Simulation summary

Calculations on rock-salt SnAs (Fm-3m, #225) with vdW-DF-C09 yield a cell volume per atom of 24 A^3/atom.

With PBEsol, we obtain for Si3Sn (Fm-3m) a cell volume per atom of 18 A^3/atom.

Calculations on La2ScAlO6 (P4/mmm) with SevenNet-l3i5 (machine-learned potential) yield a cell volume per atom of 12 A^3/atom.

With PBE, we obtain for V$_{2}$S$_{5}$ (I4/mmm, #139) a cell volume per atom of 29 A^3/atom.

With PET-OMat-S (machine-learned potential), we obtain for Ga$_{3}$AlN$_{4}$ (P3m1, #156) (-1% [0001] uniaxial strain) a cell volume per atom of 11 A^3/atom.

With PBEsol, we obtain for AgCu$_{3}$O$_{2}$ (Cmce, #64) (-2% [100] uniaxial strain) a cell volume per atom of 14 A^3/atom.

Calculations on WGeSi (I4mm, #107) with r2SCAN yield a cell volume per atom of 14 A^3/atom.

Experiment gives NiSi (Pnma) a volume of 12.10 Å³/atom (diffraction). With PBEsol, we obtain for NiSi (P6$_{3}$/mmc, #194) a cell volume per atom of 15 A^3/atom.